Computed values

r2SCAN+D3(BJ)-ATM gives C₄HN₅ [P2₁/c, No. 14] (pressurized to 4 GPa) an average volume per atom of 10.4 Å3/atom. In the lab, C4HN5 (P21/c) at ambient pressure shows a volume of 12.52 Å³/atom (110 K, diffraction).

GGA-PBEsol predicts that WIrO₄ [Cmmm, No. 65] (-0.5% equibiaxial strain in (100)) has an average volume per atom of 10.9 Å3/atom.